DFT results

We ran HSE06@PBE on cubic KSrHfBiO6 (F-43m, No. 216) and found that its theoretical band gap is 3.39 eV.
We ran rSCAN on trigonal TaNbC (P3m1, No. 156) ((10-10)-plane biaxial strain: +1.5%) and found that its theoretical band gap is 0.00 eV.
When orthorhombic CaSrRu2O6 (Amm2, No. 38) is calculated with DFT-LDA, the theoretical band gap is 0.00 eV.
When an isolated sheet of InTe is calculated with DFT-LDA, the theoretical band gap is 1.68 eV.
We ran GGA-PBEsol on monoclinic ordered Sn0.25Si0.75O2 (C2/m, No. 12) (shear strain of +4.5% between the [100] and [010] directions) and found that its theoretical band gap is 2.98 eV.
When tetragonal Cd3BN3 (P4/mmm, No. 123) (ε_[100] = +1%, uniaxial) is calculated with GGA-PBEsol, the theoretical band gap is 0.00 eV.
We ran WC on trigonal In2GaAs2Sb (P-3m1, No. 164) ((0001)-plane biaxial strain: -0.8%) and found that its theoretical band gap is 0.00 eV.
When rhombohedral ordered Ge0.2Si0.8 (R3m, No. 160) (under biaxial strain of +1.5% in the (0001) plane, other dimensions fixed) is calculated with r²SCAN, the theoretical band gap is 0.71 eV. In the lab, Ge0.2Si0.8 (alloy, amorphous) shows an optical gap of 1.62 eV (film, hydrogenated (a-Si1-xGex:H), glow discharge).
We ran PBE+D3(BJ) on orthorhombic ZnSnO2 (Pmm2, No. 25) and found that its theoretical band gap is 1.30 eV.
We ran DFT-LDA on tetragonal LaAlSi (I4_1md, No. 109) ((001)-plane biaxial strain: +2.4%) and found that its theoretical band gap is 0.00 eV.
When tetragonal ScInAlN3 (P4mm, No. 99) is calculated with PBE0 (remark: doubtful: the step to a band edge, which was taken from another method's bands, may not hold here), the theoretical band gap is 1.46 eV.
We ran GGA-PBEsol on orthorhombic TlGaAlP3 (Imm2, No. 44) and found that its theoretical band gap is 0.84 eV.
When cubic ordered Ta0.25Nb0.75 (Fm-3m, No. 225) ((001)-plane biaxial strain: +2%) is calculated with DFT-LDA, the theoretical band gap is 0.00 eV.
When rhombohedral ordered Ge2.5Si0.5N4 (R-3m, No. 166) is calculated with r²SCAN, the theoretical band gap is 2.69 eV.
When rhombohedral LiAlSe2 (R-3m, No. 166) is calculated with optB88-vdW, the theoretical band gap is 1.50 eV. As measured, LiAlSe2 (Pna21) has a band gap of 3.6 eV (powder, optical band gap).
When rhombohedral MnFeCo3Ni3 (R-3m, No. 166) ((0001)-plane biaxial strain: -0.75%) is calculated with GGA-PBEsol, the theoretical band gap is 0.00 eV.
We ran PBE0@PBE on an isolated sheet of ordered As2Se1.5S1.5 and found that its theoretical band gap is 3.14 eV.
We ran BLYP on a sheet of HfMoS4 and found that its theoretical band gap is 0.00 eV.
We ran GGA-PBEsol on orthorhombic TiO2 (Pnma, No. 62) and found that its theoretical band gap is 3.09 eV. Measurements on TiO2 (anatase, I41/amd) find a band gap of 3.15 eV.
When triclinic Sb5Al3P4As4 (P1, No. 1) is calculated with PBE+D3(BJ) (remark: doubtful: it relaxed to a cell whose proportions differ from the given one's by over 8%), the theoretical band gap is 0.00 eV.
We ran GW (G0W0@PBE) on monoclinic As2S3 (C2/m, No. 12) (in the As2Se3 lattice) and found that its theoretical band gap is 1.17 eV. As measured, unstrained As2S3 (amorphous, glass) has a band gap of 2.5 eV.
We ran GW (G0W0@PBE) on orthorhombic ordered Ge0.5Si0.5O2 (Cmmm, No. 65) (under biaxial strain of +2% in the (001) plane, other dimensions fixed) and found that its theoretical band gap is 4.81 eV.
When GeHf5N8 (R-3m) is calculated with r²SCAN, the theoretical band gap is 1.07 eV.
When orthorhombic TiSiO4 (Pmn2_1, No. 31) is calculated with HSE, the theoretical band gap is 3.17 eV.
We ran r²SCAN+D3(BJ) on triclinic ordered BeI1.25Br0.75 (P1, No. 1) (at 0.5 gigapascals) and found that its theoretical band gap is 4.65 eV.
When CrVO4 (P-421m) (+2.4% biaxial strain in the (100) plane, other dimensions held) is calculated with GGA-PBE, the theoretical band gap is 0.00 eV. In the lab, unstrained CrVO4 (phase II) shows a band gap of 2.6 eV.
When SiPdGe (P4/nmm) is calculated with GGA-PBE, the theoretical band gap is 0.00 eV.
We ran HSE06@PBE on monoclinic Hg3S2Se (C2, No. 5) and found that its theoretical band gap is 1.59 eV.
When ScTaSe2Te2 (P3m1) (+2% uniaxial strain along [11-20]) is calculated with rev-vdW-DF2, the theoretical band gap is 0.00 eV.
When monoclinic CuSe2O5 (C2/c, No. 15) ((010)-plane biaxial strain: +0.75%) is calculated with r²SCAN+D3(BJ) (remark: not the ground state), the theoretical band gap is 0.91 eV.
When cubic SrHfO3 (Pm-3m, No. 221) is calculated with HSE06@PBE, the theoretical band gap is 5.52 eV. When it is measured, the band gap is 6.1 eV (cubic perovskite).
When monoclinic ordered Sc0.75In0.25N (C2/m, No. 12) (under biaxial strain of -1.5% in the (001) plane, other dimensions fixed) is calculated with DFT-LDA, the theoretical band gap is 0.56 eV.